crystal  space group  system  theory  remark  result  measured
Mg2SnSiN4  I-42m  +0.5% uniaxial strain along [001]  DSH  -  computed smallest valence-to-conduction band gap at the same k-point 3.760 eV; median optical transition energy E_med 9.368 eV  -
As6S2Te7  C2/m  on the lattice of Sb6S2Te7  LDA  -  computed smallest valence-to-conduction band gap at the same k-point 0.165 eV  -
rhombohedral CaAl2As2  R-3m  +3.6% shear, axes [1-100] and [11-20]  HSE  -  computed smallest valence-to-conduction band gap at the same k-point 1.554 eV; strain energy 4.776 meV/atom; shear stress 1.829 GPa  -
monoclinic Cs4Li3AgTi2Te8  C2  +2% (001) biaxial strain  optB88-vdW  -  computed smallest valence-to-conduction band gap at the same k-point 1.392 eV  -
stannite Cu2ZnSiTe4  I-42m  -  HSE  -  computed smallest valence-to-conduction band gap at the same k-point 1.177 eV  band gap 1.47 eV (stannite, 300 K, direct)
hexagonal InGaO3  P61  uniaxial strain ∥ [0001]: -3%, transverse dimensions constant  HSEsol  -  computed smallest valence-to-conduction band gap at the same k-point 3.602 eV  unstrained InGaO3 (β-Ga2O3 type, C2/m): band gap 3.3 eV (approximate)
trigonal AlPSiS  P3m1  -  HSE06+D3  -  computed smallest valence-to-conduction band gap at the same k-point 2.865 eV; Voigt–Reuss–Hill shear modulus 19.75 GPa; Hill Young's modulus EH 49.47 GPa; elastic constant C11 145.2 GPa; elastic constant C12 30.75 GPa; elastic constant C13 7.37 GPa  -
trigonal ScSiIO6  P312  -  HSE  -  computed smallest valence-to-conduction band gap at the same k-point 2.619 eV; median optical transition energy E_med 5.986 eV  -
C4H4N8  P21/c  -  TASK  -  computed smallest valence-to-conduction band gap at the same k-point 2.799 eV  -
SrCaTi4O10  P1  -3% biaxial strain in the (100) plane  HSE12  -  computed smallest valence-to-conduction band gap at the same k-point 5.155 eV  -
rhombohedral In2Ga5P7  R3m  [0001] axis strained uniaxially by +4.5%  HSE  -  computed smallest valence-to-conduction band gap at the same k-point 1.350 eV  -
Pb2CdSnTe4  R3m  at 1 GPa  HSE  -  computed smallest valence-to-conduction band gap at the same k-point 0.917 eV  -
orthorhombic LaMn2SiN  Cmcm  [100] axis strained uniaxially by -1.5%  HSE  doubtful: the gap is so narrow that the bands may be crossed or inverted  computed smallest valence-to-conduction band gap at the same k-point 0.104 eV  -
beta-Ga2Se3  Cc  [001] axis strained uniaxially by +1%  HSE  -  computed smallest valence-to-conduction band gap at the same k-point 2.114 eV  unstrained Ga2Se3 (β, Cc): band gap 1.98 eV (300 K, electrical)
monoclinic Na2ZnSiS4  Pc  lattice parameters set to Ag2ZnSiS4 values  N12  -  computed smallest valence-to-conduction band gap at the same k-point 3.925 eV  -
orthorhombic GaAl2PAs2  Imm2  under biaxial strain of -3% in the (100) plane, other dimensions fixed  GW (G₀W₀@PBEsol)  -  computed smallest valence-to-conduction band gap at the same k-point 2.267 eV  -
orthorhombic BaSi2  -  under biaxial strain of +3.6% in the (100) plane, other dimensions fixed  evGW@r2SCAN  -  computed smallest valence-to-conduction band gap at the same k-point 1.756 eV  BaSi2 (Pnma): smallest direct gap 1.39 eV (film, 500 nm, 295 K, direct absorption edge from photocurrent spectrum)
tetragonal SnSc2Te4  I-4m2  -  HSEsol  -  computed smallest valence-to-conduction band gap at the same k-point 0.994 eV  -
orthorhombic Cs2Rb2NiPdSe4  Pmm2  -  r²SCAN  -  computed smallest valence-to-conduction band gap at the same k-point 1.071 eV  -
monoclinic C6H4Br2O2Se  Pc  at a pressure of 1.5 GPa  HSE06+D3(BJ)  -  computed smallest valence-to-conduction band gap at the same k-point 4.032 eV  -
MgCu2SiSSe3  Cm  -1.6% biaxial strain in the (001) plane  HSE  -  computed smallest valence-to-conduction band gap at the same k-point 2.266 eV; hole effective mass (harmonic mean over directions) 0.506 mₑ; strain energy 2.795 meV/atom; mean in-plane normal stress in the tension-positive convention -1.330 GPa  -
Sc2In2GaN5  R3m  -  DD-r2SCANH  -  computed smallest valence-to-conduction band gap at the same k-point 2.555 eV  -
C16H6F4N2O2  P21/c  -  HSE06+D3(BJ)  -  computed smallest valence-to-conduction band gap at the same k-point 1.692 eV; hole effective mass (harmonic mean over directions) 7.013 mₑ  -
orthorhombic Pb3SnS2Se2  Pmm2  [100] axis strained uniaxially by +1.5%  r²SCAN  -  computed smallest valence-to-conduction band gap at the same k-point 0.258 eV  -